{"formula": "Co3Nb", "sg": "P63mc", "xc": "r2SCAN meta-GGA", "heat of formation [eV per atom]": -0.03, "measured": "Co3Nb (phase not stated): formation enthalpy -14.1 kcal/mol (298 K)"}
{"formula": "TaPt3", "sg": "P21/m", "xc": "BLYP", "heat of formation [eV per atom]": -0.70}
{"formula": "diaspore (AlHO2)", "sg": "Pnma", "xc": "GGA-PBEsol", "heat of formation [eV per atom]": -2.39, "measured": "formation enthalpy -1001.3 kJ/mol (diaspore, 298.15 K)"}
{"formula": "Ti4O7", "sg": "P-1", "xc": "GGA-PBEsol", "heat of formation [eV per atom]": -3.08, "measured": "formation enthalpy -3389.6 kJ/mol (298 K)"}
{"formula": "kotoite (B2Mg3O6)", "xc": "r2SCAN meta-GGA", "heat of formation [eV per atom]": -2.88}
{"formula": "Ba4Cu3Ge20", "sg": "Pm-3n", "xc": "HSEsol", "heat of formation [eV per atom]": -0.31}
{"formula": "CsO12Se2Ta3", "sg": "P-3m1", "xc": "MS2", "heat of formation [eV per atom]": -2.18}
{"formula": "Sc5Pb3", "sg": "P63/mcm", "xc": "AM05", "heat of formation [eV per atom]": -0.52, "measured": "formation enthalpy -490 kJ/mol (give or take 0.03, by direct synthesis calorimetry)"}
{"formula": "GdPt", "sg": "Pnma", "xc": "BLYP", "heat of formation [eV per atom]": -1.42, "measured": "formation enthalpy -218.6 kJ/mol (powder, direct synthesis calorimetry)"}
{"formula": "Cu2MgS4Si", "sg": "Pmn21", "xc": "r2SCAN meta-GGA", "heat of formation [eV per atom]": -0.85}
{"formula": "InMnNi2", "sg": "Fm-3m", "xc": "MS2", "heat of formation [eV per atom]": -0.12, "measured": "formation enthalpy -97.99 kJ/mol (298 K, direct reaction calorimetry)"}
{"formula": "ThCr2Si2-type As2BaPd2", "xc": "r2SCAN meta-GGA", "heat of formation [eV per atom]": -0.83}
{"formula": "EuCd2P2", "sg": "P-3m1", "xc": "vdW-DF-cx", "heat of formation [eV per atom]": -0.65}
{"formula": "Nb5Ga3", "sg": "I4/mcm", "xc": "HSE06 hybrid DFT", "heat of formation [eV per atom]": -0.44, "measured": "formation enthalpy -212 kJ/mol, or -0.275 eV per atom (give or take 0.018, by direct synthesis calorimetry)"}
{"formula": "CV2", "sg": "Pbcn", "xc": "r2SCAN meta-GGA", "heat of formation [eV per atom]": -0.56, "measured": "CV2 (phase not stated): formation enthalpy -35.4 kcal/mol (298 K)"}
{"formula": "CoSnTi", "sg": "F-43m", "xc": "vdW-DF-cx", "heat of formation [eV per atom]": -0.34}
{"formula": "ε-Cu3Sn", "sg": "Cmcm", "xc": "RPBE", "heat of formation [eV per atom]": 0.02, "measured": "Cu3Sn (orthorhombic Cu3Ti type, Pmmn): formation enthalpy -32.8 kJ/mol"}
{"formula": "alpha-FeP4", "xc": "GGA-PBE", "heat of formation [eV per atom]": -0.41}
{"formula": "CuP2", "sg": "P21/c", "xc": "AM05", "heat of formation [eV per atom]": -0.15, "measured": "formation enthalpy -29 kcal/mol (298 K)"}
{"formula": "Eu3In2P4", "sg": "Pnnm", "xc": "PBE+D3", "heat of formation [eV per atom]": -0.92}
{"formula": "PrLuSe3", "sg": "Cmcm", "xc": "r2SCAN+D4", "heat of formation [eV per atom]": -2.18}
{"formula": "SnP2S6", "sg": "R3", "xc": "r2SCANh", "heat of formation [eV per atom]": -0.37}
{"formula": "chalcopyrite AgAlSe2", "xc": "HSE06 hybrid DFT", "heat of formation [eV per atom]": -0.77}
{"formula": "calomel (ClHg)", "xc": "vdW-DF2", "heat of formation [eV per atom]": -0.59, "measured": "formation enthalpy -265.22 kJ/mol for Hg2Cl2 (298 K)"}
{"formula": "AlCTi2 MAX phase", "sg": "P63/mmc", "xc": "revPBE", "heat of formation [eV per atom]": -0.70}
{"formula": "IrSb3", "sg": "Im-3", "xc": "DFT-LDA", "heat of formation [eV per atom]": -0.34, "measured": "formation enthalpy -182 kJ/mol, or -0.4716 eV/atom (powder, high-temperature direct synthesis calorimetry)"}
{"formula": "RbCu2VS4", "sg": "Ama2", "xc": "GGA-PBEsol", "heat of formation [eV per atom]": -0.85}
{"formula": "Ag3CuS2", "sg": "I41/amd", "xc": "GGA-PBEsol", "heat of formation [eV per atom]": -0.05}
{"formula": "Au2Zr", "sg": "I4/mmm", "xc": "B3LYP", "heat of formation [eV per atom]": -0.62}
{"formula": "alpha-O2Sb", "xc": "PBE0", "heat of formation [eV per atom]": -1.35, "measured": "formation enthalpy -453.6 kJ/mol (298 K, Kubaschewski thermochemical tables)"}
{"formula": "η-carbide-type Ni2OTi4", "xc": "r2SCAN meta-GGA", "heat of formation [eV per atom]": -1.15}
{"formula": "Ba3P4S16Tb2", "sg": "Pbcn", "xc": "PBE0", "heat of formation [eV per atom]": -1.35}